| formula | space group | case | theory | remark | result | observed |
|---|---|---|---|---|---|---|
| Ho2CuO4 | I4/mmm | - | r2SCAN | - | volume 12 Å³ per atom | - |
| MnFeGa | P63/mmc | - | r2SCAN | - | largest atomic moment 3.49 μB; magnetisation 1.75 T; size of the spin polarisation at Fermi level 70 %; lead of parallel spins over the best other order 29.3 meV per magnetic atom | - |
| FeCo3Ni3B3 | P63mc | - | PBEsol | - | largest atomic moment 1.56 μB; magnetisation 0.61 T; size of the spin polarisation at Fermi level 26 %; lead of parallel spins over the best other order 20 meV per magnetic atom | - |
| full-Heusler Ru2MnSn | - | - | r2SCAN | - | bulk modulus 204 GPa | - |
| Fe4N | No. 194 | - | r2SCAN | - | volume 11 Å³ per atom | Fe4N (P-43m): volume 10.89 Å³/atom (diffraction) |
| Co7Ni | No. 225 | - | r2SCAN | - | volume 11 Å³ per atom | - |
| VPO4·2H2O | P21/c | - | r²SCAN+U | - | bulk modulus 71 GPa | - |
| NiSi2O5 | P1 | - | r²SCAN+U | the magnetic order is undecided | net magnetic moment 0.1 μB per atom | - |
| CoPd5Ge3 | No. 38 | treated as non-magnetic | r2SCAN | - | density 10.07 g/cm³; cohesive energy 4.42 eV/atom; states at Fermi level 0.289 per eV per atom | - |
| WO2 | Pnma | (102) surface | r2SCAN | - | surface energy 0.7 J/m² | - |
| Mn2Al5 | No. 194 | (21-32) slab | r2SCAN | - | surface energy 1.6 J/m² | - |
| Bi2Fe2O5 | No. 9 | - | r²SCAN+U+rVV10 | - | volume 14 Å³ per atom | - |
| AlNbN2 | P63/mmc | - | r2SCAN | - | volume 9 Å³ per atom | - |
| Pu5AgHg2 | No. 65 | - | r2SCAN | - | formation energy -0.2 eV per atom | - |
| β-Cd3TeO6 | - | - | r²SCAN+rVV10 | - | volume 13 Å³ per atom | - |
| PmScSiO5 | No. 14 | - | r2SCAN | - | density 4.62 g/cm³; energy above competing phases 31 meV/atom | - |